We ran optB88-vdW on ScAgO2 in P63/mmc and found that its reciprocal of the direction-averaged inverse hole effective mass is 1.472 m_e.
When delafossite copper scandium oxide in R-3m is calculated with DFT (PBEsol), the mean atomic volume is 12.5 Å³ per atom. In experiments on it, the volume is 12.75 Å³/atom (diffraction).
When V2Mo in Fd-3m is calculated with MACE-MPA-0 (machine-learned potential), the polycrystalline shear modulus in the Voigt-Reuss-Hill approximation is 73.30 GPa, the E_VRH is 197.0 GPa, the single-crystal elastic constant C11 is 289.8 GPa, the single-crystal elastic constant C12 is 171.0 GPa, the single-crystal elastic constant C44 is 84.36 GPa and the Poisson's ratio (Hill) is 0.344.
We ran PET-OMat-S (machine-learned potential) on ZnAl2O4 spinel in Fd-3m (+2.4% uniaxial strain along [001]) and found that its mean atomic volume is 9.8 Å³ per atom. In the lab, unstrained ZnAl2O4 (Fd-3m) shows a volume of 9.44 Å³/atom (diffraction).
When TiSi3C4 in P-4m2 (-1% equibiaxial strain in (001)) is calculated with DFT (r2SCAN) (remark: doubtful), the m_e* is 0.86 m_e.
We ran DFT-LDA on PbAgLi2 in F-43m and found that its mean atomic volume is 17.4 Å³ per atom. When it is measured, the volume is 18.61 Å³/atom (diffraction).
We ran DFT (PBEsol) on GaB3P4 in P-43m (remark: doubtful: the gap is so narrow that the bands may be inverted) and found that its m_e* is 0.22 m_e.
When NaNCO in R3m is calculated with SCAN, the mean atomic volume is 13.5 Å³ per atom. In experiments on NaNCO (R3m), the volume is 13.93 Å³/atom (diffraction).
We ran rSCAN on wurtzite indium monophosphide and found that its reciprocal of the direction-averaged inverse hole effective mass is 0.202 m_e. As measured, InP (P63mc) has a hole mass of 0.25 m_e (nanostructure, in the basal plane, magneto-photoluminescence up to 29 T).
When face-centered cubic platinum (+3% [110] uniaxial strain) is calculated with DFT-LDA, the density of states within about 0.2 eV of the Fermi energy is 1.676 states/eV per atom, the mean Fermi speed is 4.511 10⁵ m/s, the Drude ħω_p (rms average over x, y and z) is 9.097 eV, the ⟨ρλ⟩ (orientational average) is 3.514 10⁻¹⁶ Ω m², the E_strain is 5.944 meV atom⁻¹ and the uniaxial stress (tension positive) is 3.615 GPa. In the lab, unstrained Pt (Fm-3m) shows a plasma energy of 5.15 eV (Drude fit by eye to infrared optical constants).
When wurtzite aluminium nitride (under 1.5 GPa pressure) is calculated with GW (G0W0@PBE), the computed min. direct gap is 5.723 eV. In the lab, AlN (wurtzite, P63mc) at ambient pressure shows a band gap of 6.0 eV (300 K).
When NaCl-type scandium monophosphide (under 8 GPa pressure) is calculated with DFT (PBEsol), the ρ(300 K) is 9.5 uOhm cm.
We ran DFT (PBEsol) on NbTiC in P3m1 and found that its density is 6.401 g/cm^3, its mean NN distance is 2.134 angstrom, its lattice parameter a is 3.058 angstrom, its lattice constant c is 4.895 angstrom and its average Ti-site bond length (3 nearest neighbors) is 2.116 angstrom.
When B2 CoAl in Pm-3m (+0.75% uniaxial strain along [110]) is calculated with DFT (PBEsol), the density is 6.318 g/cm^3, the mean NN distance is 2.441 angstrom, the minimum first-shell distance around Co is 2.441 angstrom, the longest Co–neighbour distance in the first coordination sphere is 2.454 angstrom and the average transverse strain is -0.160 %. In the lab, unstrained CoAl (cubic, Pm-3m) shows a density of 6.04 g/cm³ (theoretical density).
We ran DFT (PBEsol) on B2 caesium chloride (under 6 GPa pressure) and found that its mean atomic volume is 27.8 Å³ per atom. In experiments on CsCl (Pm-3m) at ambient pressure, the volume is 34.84 Å³/atom (diffraction).
We ran SCAN on 3C-carborundum in F-43m (+2% equibiaxial strain in (110)) and found that its m_e* is 0.29 m_e. In experiments on unstrained SiC (zincblende, F-43m), the electron mass is 0.31 m_e.
When Al2GaP3 in I-4m2 (+0.8% [001] uniaxial strain) is calculated with PET-OMat-S (machine-learned potential), the average κ_L at 300 K is 40.30 W/m-K, the κ_L perpendicular to c at 300 K is 45.55 W/m-K and the average lattice thermal conductivity of the isotopically pure crystal at 300 K is 41.17 W/m-K.
When rutile germanium(IV) oxide (-1.2% equibiaxial strain in (001)) is calculated with SCAN, the E_strain is 4.170 meV atom⁻¹ and the mean in-plane stress σ_∥ (positive = tensile) is -5.413 GPa.
We ran optB88-vdW on Cs2SnBr5Cl in I4mm (remark: doubtful) and found that its reciprocal of the direction-averaged inverse hole effective mass is 1.145 m_e.
We ran vdW-DF-cx on GaInNSb in R3m and found that its mean atomic volume is 22.2 Å³ per atom.
When In2Au in Fm-3m (+1.6% equibiaxial strain in (001)) is calculated with DFT (PBEsol), the mean atomic volume is 23.7 Å³ per atom. Measurements on unstrained In2Au (Fm-3m) find a volume of 22.91 Å³/atom (diffraction).
When Sb2AlP3 in I-4m2 is calculated with DFT (PBEsol), the enthalpy of formation is 0.14 eV/atom.
When NaCl-type calcium monoselenide is calculated with DFT (r2SCAN), the computed min. direct gap is 3.474 eV. In experiments on it, the smallest direct gap is 4.9 eV (NaCl type, single crystal, 2 K, direct gap at X point).
We ran DFT (r2SCAN) on B2 TiRu in Pm-3m (at 3 GPa) and found that its density of states within about 0.2 eV of the Fermi energy is 0.225 states/eV per atom, its mean Fermi speed is 7.603 10⁵ m/s, its Drude ħω_p (rms average over x, y and z) is 4.812 eV and its ⟨ρλ⟩ (orientational average) is 16.08 10⁻¹⁶ Ω m².